First-principles data

When Ni12P7Yb2 (P-6) is measured, the volume is 12.36 Å³/atom (diffraction). At the HSEsol level, Ni12P7Yb2 (P-6, #174) shows a volume of 11.7 Å³ per atom. At the vdW-DF2 level, CaC2 (I4/mmm) shows a theoretical band gap of 1.72 eV. In the lab, ZnGeAs2 (I-42d) shows a band gap of 1.15 eV (chalcopyrite, 300 K). According to G0W0 from r2SCAN, plus r2SCAN's shift by spin-orbit coupling, chalcopyrite zinc germanium arsenide (I-42d, #122) (on the r2SCAN structure) has a theoretical least direct gap of 0.95 eV. At the vdW-DF3-opt2 level, half-Heusler TiNiSn (F-43m) shows a formation energy of -0.56 eV per atom. Measurements on KZnF3 (Pm-3m) find a = 4.056 Å. According to DFT (LDA), perovskite KZnF3 (Pm-3m) has a lattice constant a of 3.973 Å. Experiment gives K2SO4 (Pnma) a = 7.429, b = 5.73, c = 10.01 Å (100 K, diffraction, on the paper's own axes). At the vdW-DF-cx level, beta-potassium sulfate shows a lattice constant a of 7.488 Å, a lattice constant b of 5.755 Å and a lattice constant c of 10.078 Å. In experiments on AlO(OH) (Pmn21), the volume is 7.05 Å³/atom (diffraction). According to revPBE, delta-aluminum oxyhydroxide (Pmn21, #31) has a volume of 7.5 Å³ per atom. According to revTPSS, CdI2-type vanadium(II) chloride (remark: it relaxed far from the starting structure; in its own antiferromagnetic order) has a magnetic moment of 0.00 μB per atom. At the DFT-PBE level, Ba3MgTa2O9 (P-3m1) shows an electronic permittivity of 4.56. When GaP (F-43m) is measured, the shear modulus is 56.5 GPa, the Young's modulus is 140 GPa, the Poisson's ratio is 0.244 (isotropic average of measured elastic constants), the C11 is 138.2 GPa (single crystal, 300 K) and the C12 is 62.5 GPa (cubic, single crystal). According to AM05, gallium phosphide (GaP) has an isotropic shear modulus of 53.9 GPa, an isotropic Young's modulus of 133 GPa, an isotropic Poisson's ratio of 0.232, an elastic constant C11 of 133 GPa, an elastic constant C12 of 57.1 GPa and an elastic constant C13 of 57.1 GPa. At the LAK level, perovskite YTiO3 (Pnma) shows an isotropic shear modulus of 76.6 GPa, an isotropic Young's modulus of 202 GPa, an isotropic Poisson's ratio of 0.320, an elastic constant C11 of 305 GPa, an elastic constant C12 of 155 GPa and an elastic constant C13 of 156 GPa. Experimentally, BaZrO3 (Pm-3m) has a volume of 14.73 Å³/atom (diffraction). At the DFT-r2SCAN level, cubic perovskite barium zirconate shows a volume of 14.9 Å³ per atom. At the revTPSS level, inverse spinel cobalt gallate (Imma, #74) shows a formation energy of -1.57 eV per atom. Experimentally, K2S (Fm-3m) has a formation enthalpy of -1.3 eV/atom (298 K). According to r2SCAN0, K2S (Fm-3m) has a formation energy of -1.29 eV per atom. Experimentally, MnSi (P213) has a saturation moment per atom of 0.2 μB (magnetization measurement). At the BEEF-vdW level, B20 MnSi (P213) shows a magnetic moment of 0.50 μB per atom. At the HSEsol level, FePb4S14Sb6 (P21/c, #14) shows a bulk modulus of 35 GPa.